Simulation summary

[HSE06+D3] Sr2TeCl2 (space group R-3m): incompressibility = 17 GPa
[PET-MAD-S 1.6 (machine-learned potential)] intermetallic NbAuIn (space group No. 194): incompressibility = 155 GPa
[PET-OMat-S (machine-learned potential)] CaCu₂AsSb (space group No. 156): incompressibility = 55 GPa
[DFT (PBEsol)] FeP₂S₄ (space group No. 12): incompressibility = 47 GPa
[DFT (r2SCAN)] LaIr2Al2 (space group I4/mmm): incompressibility = 119 GPa
[DFT (PBEsol)] rubidium chloride RbCl (space group No. 225), cell parameters taken from KCl: incompressibility = 32 GPa [experiment: unstrained RbCl (Fm-3m): bulk modulus 16.2 GPa]
[PET-MAD-S 1.6 (machine-learned potential)] Zn2SnSiAs4 (space group I-42m): incompressibility = 62 GPa
[PET-OMat-S (machine-learned potential)] cobalt oxide Co₅O₈ (space group No. 216): incompressibility = 140 GPa
[PET-OMat-S (machine-learned potential)] cadmium beryllium sulfide Cd₃Be₂S₅ (space group No. 44): incompressibility = 65 GPa
[DFT (r2SCAN)] indium sulfide InS (space group No. 225), pressure: 1.5 GPa: incompressibility = 73 GPa
[hybrid DFT (HSE06)] sodium nickel hydride Na₂NiH₄ (space group No. 139): incompressibility = 39 GPa
[EAM (force field)] NiPtPd4Au2 (space group I4/mmm): incompressibility = 181 GPa
[PET-OMat-S (machine-learned potential)] Ag5Cu4 (space group I4/mmm): incompressibility = 102 GPa
[PET-MAD-S 1.6+D3(BJ) (machine-learned potential)] HfS2I2 (space group P-1): incompressibility = 19 GPa
[EAM (force field)] PtAg6 (space group I4/mmm): incompressibility = 114 GPa
[PET-OMat-S (machine-learned potential)] intermetallic FeNi₉Pd₂ (space group No. 123): incompressibility = 188 GPa